Computed values

In the lab, GeTe (R3m) shows a Poisson's ratio of 0.25 (rhombohedral, ceramic, 300 K, derived from ultrasonic sound velocities), a longitudinal speed of sound of 3.3 km/s (polycrystal, resonant ultrasound spectroscopy), a transverse speed of sound of 1.8 km/s (polycrystal, resonant ultrasound spectroscopy) and a Debye temperature of 215.3 K (rhombohedral, ceramic, 300 K, from elastic constants, derived from ultrasonic sound velocities).
Q: What does rVV10 give for α-GeTe (space group R3m)?
A: The second-order elastic constant C$_{33}$ is 36.90 GPa, the second-order elastic constant C$_{44}$ is 22.81 GPa, the ν (Hill average) is 0.237, the polycrystalline P-wave velocity is 3.302 km s⁻¹, the transverse elastic wave velocity in the polycrystal is 1.939 km s⁻¹ and the θ$_D$ from elastic constants is 207.5 K.

Task: estimate the MACE-MPA-0 (machine-learned potential) result for Ga$_4$AlBP$_6$ (space group Cm).
Answer: cell volume per atom 19 Å³/atom

Task: estimate the B3LYP result for In$_2$AlAs$_3$ (space group P3m1).
Answer: calculated VBM–CBM gap 1.3 eV

Task: estimate the GGA-PBE result for Sc$_2$AlIn$_3$N$_6$ (space group P1).
Answer: cell volume per atom 15 Å³/atom

Task: estimate the LDA result for Fe$_2$RuPb (space group Fm-3m).
Answer: net magnetic moment μ 1.3 Bohr magnetons per atom

Q: What does MACE-MPA-0 (machine-learned potential) give for GaInSiGeO$_7$ (space group P1) (remark: without LO-TO splitting)?
A: The maximum zone-center phonon frequency (no LO-TO splitting) is 1001 cm⁻¹.

Task: estimate the r²SCAN result for half-Heusler LuNiBi (space group F-43m).
Answer: G$_H$ 58.75 GPa, isotropic Young's modulus in the Voigt–Reuss–Hill (VRH) scheme 145.8 GPa, second-order elastic constant C$_{11}$ 186.1 GPa, second-order elastic constant C$_{12}$ 47.67 GPa and second-order elastic constant C$_{44}$ 52.63 GPa

Task: estimate the HSE06@PBE result for LiLu$_4$AlSe$_8$ (space group F-43m) ((110) in-plane biaxial strain of -1.2%).
Answer: calculated VBM–CBM gap 1.4 eV

Q: What does PBE+D3(BJ) give for BiSbTe$_3$ (space group R3m) (under 4.5 GPa pressure)?
A: The (V − V$_0$)/V$_0$ is -8.042 %.

Task: estimate the GGA-PBE result for BaMgSe$_2$ (space group R-3m) (under 6 GPa pressure).
Answer: cell volume per atom 25 Å³/atom

Task: estimate the r2SCAN+D3(BJ) result for TaWS$_4$ (space group P-6m2) ((0001) in-plane biaxial strain of -1.5%).
Answer: calculated VBM–CBM gap 0.0 eV

Task: estimate the GW (G0W0@PBE) result for InGa2N3 (space group I-4m2) (+2% uniaxial strain along [001], other dimensions held).
Answer: calculated minimum direct energy gap 1.291 eV

Q: What does GGA-PBEsol give for La$_3$In$_4$Ge (space group I4/mcm) ((110) in-plane biaxial strain of -0.75%)?
A: The cell volume per atom is 27 Å³/atom.

Task: estimate the GGA-PBEsol result for GaP (space group R-3m) (+3.6% (0001) biaxial strain, out-of-plane dimension fixed).
Answer: mean nearest-neighbor separation 2.328 Å, shortest P–neighbor distance in the first coordination shell 2.221 Å and maximum first-shell bond length around phosphorus 2.435 Å

Q: What does GGA-PBE give for Sc$_2$PbSnO$_6$ (space group R-3)?
A: The electron effective mass m* is 0.96 m_e.

Task: estimate the GGA-PBE result for Ta$_9$Mn$_2$Os$_4$ (space group Cmm2).
Answer: net magnetic moment μ 0.0 Bohr magnetons per atom

Q: What does MACE-MPA-0 (machine-learned potential) give for MnMg$_2$S$_3$ (space group I-4m2)?
A: The cell volume per atom is 23 Å³/atom.

Q: What does r²SCAN give for Na$_4$HgP$_2$ (space group R-3m) (remark: doubtful: it includes the strain energy of another functional's geometry)?
A: The E$_{form}$ is -0.5 eV atom⁻¹.

Q: What does WC give for ordered HfSi$_{0.5}$Ge$_{0.5}$ (space group C2/m)?
A: The mean density of states in a window of roughly ±0.2 eV centred on E$_F$ is 0.422 states/eV per atom and the avg. Fermi velocity v$_F$ is 5.066 10⁵ m/s.

Q: What does GGA-PBEsol give for ordered Ga$_{0.5}$Al$_{0.5}$As (space group P3m1)?
A: The G$_H$ is 40.00 GPa, the isotropic Young's modulus in the Voigt–Reuss–Hill (VRH) scheme is 101.0 GPa and the energy relative to the Pmc21 phase is -2.25 meV atom⁻¹.

Q: What does r²SCAN give for Pb$_3$ZrTi$_2$O$_9$ (space group Cmmm)?
A: The cell volume per atom is 13 Å³/atom.

Experimentally, ZrN (Fm-3m) has a C44 of 138 GPa (295 K, neutron scattering), a Poisson's ratio of 0.25 and a Debye temperature of 515 K (B1, calorimetric, computed per mole of metal atoms only, low-temperature specific heat).
Q: What does TPSS give for rock-salt ZrN (space group Fm-3m)?
A: The second-order elastic constant C$_{44}$ is 118.5 GPa, the ν (Hill average) is 0.250, the polycrystalline P-wave velocity is 8.022 km s⁻¹, the transverse elastic wave velocity in the polycrystal is 4.629 km s⁻¹ and the θ$_D$ from elastic constants is 666.4 K.

When SrZrO3 (Pnma) is measured, the formation enthalpy is -1767.3 kJ/mol, or -3.6634 eV/atom (298 K).
Task: estimate the GGA-PBEsol result for SrZrO$_3$ (space group P4/mbm).
Answer: E$_{form}$ -3.4 eV atom⁻¹

Q: What does PBE+D3(BJ) give for SnPtS$_4$ (space group P3m1)?
A: The electron effective mass m* is 0.55 m_e.

Q: What does r²SCAN give for TaNb3N4 (space group R-3m)?
A: The unit-cell parameter a is 3.121 Å, the lattice constant c is 30.48 Å, the density is 9.990 g cm⁻³, the mean nearest-neighbor separation is 2.193 Å, the shortest N–neighbor distance in the first coordination shell is 2.174 Å and the maximum first-shell bond length around nitrogen is 2.237 Å.

Task: estimate the PBE+rVV10L result for a 2D form of CrSe$_2$.
Answer: calculated VBM–CBM gap 0.0 eV

Task: estimate the GGA-PBE result for RuAl$_2$ (space group I4/mmm) (+1% uniaxial strain parallel to [100]).
Answer: frequency of the lowest Γ-point optical mode (negative values denote imaginary frequencies) 243.9 cm⁻¹

Task: estimate the SevenNet-l3i5 (machine-learned potential) result for Sc2Ga2YN5 (space group I-4m2).
Answer: cell volume per atom 14 Å³/atom

Task: estimate the mBJ result for Ti$_3$SiO$_8$ (space group C2/m).
Answer: reciprocal of the direction-averaged inverse hole effective mass 2.311 m_e

In the lab, unstrained SiC (4H, P63mc) shows a hole mass of 1 m_e (density-of-states).
Q: What does GGA-PBE give for SiC (space group P3m1) (+1% uniaxial strain parallel to [0001])?
A: The reciprocal of the direction-averaged inverse hole effective mass is 0.627 m_e.

Q: What does WC give for a 2D form of ZrNCl (-1.2% in-plane biaxial strain)?
A: The frequency of the lowest Γ-point optical mode (negative values denote imaginary frequencies) is 63.38 cm⁻¹.

Task: estimate the PET-OMat-S (machine-learned potential) result for ZrTa$_4$C$_5$ (space group C2/m).
Answer: frequency of the lowest Γ-point optical mode (negative values denote imaginary frequencies) 96.29 cm⁻¹